{"formula": "NpCdF6", "sg": "R-3, #148", "xc": "hybrid DFT (HSE06)", "computed E_gap [eV]": 4.2}
{"formula": "C14H20CoN8O8", "sg": "P-1, #2", "xc": "hybrid DFT (HSE06)", "computed E_gap [eV]": 2.5}
{"formula": "C20H20CuF6N4P", "sg": "I-4, #82", "xc": "hybrid DFT (HSE06)", "computed E_gap [eV]": 3.3}
{"formula": "chalcopyrite ZnGeAs2", "xc": "hybrid DFT (HSE06)", "computed E_gap [eV]": 1.0, "experiment": "band gap 1.15 eV (chalcopyrite, at Γ)"}
{"formula": "BeCs3F5", "sg": "I4/mcm, #140", "xc": "DFT (r2SCAN)", "computed E_gap [eV]": 6.9}
{"formula": "MgCo5P8O28", "sg": "P-1, #2", "xc": "hybrid DFT (HSE06)", "computed E_gap [eV]": 0.4}
{"formula": "Sr2MgRuO6", "sg": "C2/m", "xc": "hybrid DFT (HSE06)", "computed E_gap [eV]": 0.4}
{"formula": "TaPdTe5", "sg": "Cmcm", "xc": "r²SCAN+rVV10", "computed E_gap [eV]": 0.0, "experiment": "band gap 0 eV (layered orthorhombic, metallic, no gap)"}
{"formula": "RhV2Nb3", "sg": "Cmmm, #65", "xc": "DFT (r2SCAN)", "computed E_gap [eV]": 0.0}
{"formula": "C2H3ClCu2N4S", "sg": "C2/c, #15", "xc": "hybrid DFT (HSE06)", "computed E_gap [eV]": 3.8}
{"formula": "Li2BaNb2O7", "sg": "C2/m", "xc": "hybrid DFT (HSE06)", "computed E_gap [eV]": 3.3}
{"formula": "Hg3K2Te2", "sg": "C2/m, #12", "xc": "hybrid DFT (HSE06)", "computed E_gap [eV]": 0.5}
{"formula": "La2SnO2S3", "sg": "Pnma", "xc": "hybrid DFT (HSE06)", "computed E_gap [eV]": 2.8}
{"formula": "CuAg3O2", "sg": "R-3m, #166", "xc": "DFT (r2SCAN)", "computed E_gap [eV]": 0.3}
{"formula": "RbTl2UCl8", "sg": "P2/m", "xc": "r²SCAN+rVV10", "computed E_gap [eV]": 1.2}
{"formula": "Al4Pt3NiCa2", "sg": "P-4m2, #115", "xc": "DFT (r2SCAN)", "computed E_gap [eV]": 0.0}